Computed values

We ran HSEsol on thallium hexachloroplatinate in #225 and found that its ΔEf is -0.89 eV atom⁻¹.
We ran r2SCAN+rVV10 on As2 K1 Nb1 O8 in #15 and found that its ΔEf is -1.96 eV atom⁻¹.
When Ni2ZnGa in P4/mmm is calculated with r²SCAN, the ΔEf is -0.32 eV atom⁻¹.
We ran HSE on scheelite-type LiBiF4 and found that its ΔEf is -2.67 eV atom⁻¹.
We ran r2SCAN+rVV10 on Au2 Hg3 S4 in #50 and found that its ΔEf is -0.13 eV atom⁻¹.
When F7 Li1 Ni1 V1 in #5 is calculated with r2SCAN+U, the ΔEf is -2.85 eV atom⁻¹.
We ran r²SCAN on C5 Ni4 Ta6 in #123 (no spin) and found that its ΔEf is -0.49 eV atom⁻¹.
In experiments on Sc2O3 (Ia-3), the formation enthalpy is -1906.7 kJ/mol, or -3.9523 eV/atom (298 K). We ran r²SCAN on B-type scandium oxide in #12 and found that its ΔEf is -3.79 eV atom⁻¹.
We ran r2SCAN+rVV10 on FeTh2S5 in C2/c and found that its ΔEf is -1.87 eV atom⁻¹.
We ran GGA-PBE on Ba2 In1 Sb1 Se5 in #36 and found that its ΔEf is -1.20 eV atom⁻¹.
When Ag1 Cl1 Co1 Se1 in #24 is calculated with r2SCANh, the ΔEf is -0.59 eV atom⁻¹.
As measured, Li2Si2O5 (Ccc2) has a formation enthalpy of -2560 kJ/mol (powder, 298.15 K, hydrofluoric acid solution calorimetry). When lithium disilicate in #1 is calculated with GGA-PBEsol, the ΔEf is -2.63 eV atom⁻¹.